Task: estimate the r2SCAN meta-GGA result for GdY3Sc4O12 (space group Pm).
Answer: volume 12 Å³/atom

Q: What does SOGGA give for Na5AuCl4 (space group C2/m)?
A: The volume is 23 Å³/atom.

Q: What does r2SCAN meta-GGA give for hexagonal ZrO?
A: The volume is 13 Å³/atom.
Experimentally, ZrO (Fm-3m) has a volume of 12.33 Å³/atom (diffraction).

Task: estimate the DFT (PBEsol) result for ZrNi2Cu3 (space group Cmmm).
Answer: volume 13 Å³/atom

Task: estimate the DFT (PBEsol) result for ZrNb2VN4 (space group Imm2).
Answer: volume 10 Å³/atom

Q: What does DFT (PBEsol) give for Co5GaAl4 (space group P4/mmm)?
A: The volume is 11 Å³/atom.

Task: estimate the r2SCAN meta-GGA result for La2AgIn3 (space group P3m1).
Answer: volume 28 Å³/atom

Task: estimate the PET-OMat-S (machine-learned potential) result for Rh4Al3GaGe2 (space group Cm).
Answer: volume 16 Å³/atom

Task: estimate the r2SCAN meta-GGA result for NiCr2S4 (space group C2/m) (remark: doubtful).
Answer: volume 17 Å³/atom

Q: What does DFT (PBEsol) give for Sc2Pd3Sn2 (space group R3m)?
A: The volume is 19 Å³/atom.

Task: estimate the r2SCAN meta-GGA result for Fe3CoNi6 (space group P21/m).
Answer: volume 11 Å³/atom

Task: estimate the PET-OMat-S (machine-learned potential) result for NiPt7Sn8 (space group P-3m1).
Answer: volume 20 Å³/atom

Q: What does HSE06 hybrid DFT give for Cs4RuO4 (space group I4/m) (remark: not the ground state)?
A: The volume is 25 Å³/atom.

Task: estimate the r2SCAN meta-GGA result for YIn2Sc3Pd6 (space group Immm).
Answer: volume 18 Å³/atom

Q: What does DFT (PBEsol) give for Hf10Zn4AlGa (space group Cmmm) (remark: doubtful: it relaxed to a cell whose proportions differ from the given one's by over 8%)?
A: The volume is 18 Å³/atom.

Q: What does DFT (PBEsol) give for Ga2Si2O7 (space group C2/m)?
A: The volume is 10 Å³/atom.

Task: estimate the DFT (PBEsol) result for Y2TiIrSi2 (space group P-4m2).
Answer: volume 19 Å³/atom

Q: What does rSCAN give for TlNO2 (space group P3_121)?
A: The volume is 16 Å³/atom.

Task: estimate the DFT (PBEsol) result for TaTi2Nb3Pt2 (space group C2).
Answer: volume 16 Å³/atom

Task: estimate the PET-OMat-S (machine-learned potential) result for Sr2Ni2Pd4Sn (space group C2).
Answer: volume 20 Å³/atom

Q: What does r2SCAN meta-GGA give for TiNb2Cu12 (space group I4/m)?
A: The volume is 13 Å³/atom.

Task: estimate the DFT (PBEsol) result for Ti4AlN2O (space group Amm2).
Answer: volume 11 Å³/atom

Q: What does DFT (PBEsol) give for TlCrBF6 (space group P1)?
A: The volume is 18 Å³/atom.

Q: What does MACE-MPA-0 (machine-learned potential) give for CrIr3 (space group Pm-3m)?
A: The volume is 14 Å³/atom.